DFT results

Ge2SiC in P-4m2, -3% uniaxial strain along [001] / PBEsol / volume 16.1 Å³ per atom
antifluorite K$_2$Te / revTPSS / volume 46.7 Å³ per atom [expt.: volume = 45.15 Å³/atom (diffraction)]
GaAlN2 in P4/mmm, -3% uniaxial strain along [001] / PET-OMat-S (machine-learned potential) / volume 9.0 Å³ per atom
TaVCN in P$\bar{6}$m2, No. 187 / LDA / volume 11.3 Å³ per atom
Ta$_2$IrCu in I4/mmm, No. 139 / LDA / volume 14.8 Å³ per atom
ordered In$_{0.5}$Al$_{0.5}$N in R3m, No. 160 / LDA / volume 12.6 Å³ per atom
In$_2$AlAs$_2$Sb in I$\bar{4}$m2, No. 119 / PBEsol / volume 28.2 Å³ per atom
wurtzite ZnS / Stillinger-Weber (force field) / volume 19.8 Å³ per atom [expt.: volume = 19.81 Å³/atom (diffraction)]
bcc Nb, -3% [110] uniaxial strain / EAM (force field) / volume 18.0 Å³ per atom [expt.: unstrained Nb (Im-3m): volume = 18.56 Å³/atom (diffraction)]
V3Co in Pm-3n / SevenNet-0 (machine-learned potential) / volume 12.5 Å³ per atom
Bi-I / LDA / volume 33.4 Å³ per atom [expt.: volume = 35.38 Å³/atom (diffraction)]
NaTiS2 in R-3m / SevenNet-l3i5 (machine-learned potential) / volume 18.5 Å³ per atom [expt.: volume = 17.87 Å³/atom (diffraction)]
alpha-Mg$_3$Sb$_2$ / MACE-MPA-0 (machine-learned potential) / volume 27.0 Å³ per atom [expt.: volume = 26.18 Å³/atom (diffraction)]
Si$_2$CSn in Fmm2, No. 42, +2% [001] uniaxial strain / PBEsol / volume 18.7 Å³ per atom
antifluorite Mg$_2$Ge in Fm$\bar{3}$m, No. 225 / PBEsol / volume 21.4 Å³ per atom
wurtzite CdS / PBE / volume 26.2 Å³ per atom [expt.: volume = 25.12 Å³/atom (diffraction)]
CsCl-type YZn / PET-OMAD-S (machine-learned potential) / volume 21.8 Å³ per atom [expt.: volume = 22.56 Å³/atom (diffraction)]
theta-TaN in P$\bar{6}$m2, No. 187 / PET-OMAD-S (machine-learned potential) / volume 10.6 Å³ per atom [expt.: volume = 10.78 Å³/atom (diffraction)]
AlBAs$_2$ in R3m, No. 160, (0001) in-plane biaxial strain of -1.5% / PET-OMAD-S (machine-learned potential) / volume 17.7 Å³ per atom
ordered IrGe$_{0.5}$Si$_{0.5}$ in Fm$\bar{3}$m, No. 225 / SevenNet-0 (machine-learned potential) / volume 14.3 Å³ per atom
tetragonal TiH$_2$, at a pressure of 12 GPa / PBEsol / volume 6.5 Å³ per atom [expt.: TiH2 (I4/mmm) at ambient pressure: volume = 7.25 Å³/atom (diffraction)]
WSi$_2$C$_3$ in P3m1, No. 156 / PBEsol / volume 11.1 Å³ per atom
NaPF$_6$ in Fm$\bar{3}$m, No. 225, (001) in-plane biaxial strain of +3% / vdW-DF-C09 / volume 15.1 Å³ per atom [expt.: unstrained NaPF6 (Fm-3m): volume = 13.79 Å³/atom (diffraction)]
zinc-blende BP / MS2 / volume 11.6 Å³ per atom [expt.: volume = 11.68 Å³/atom (diffraction)]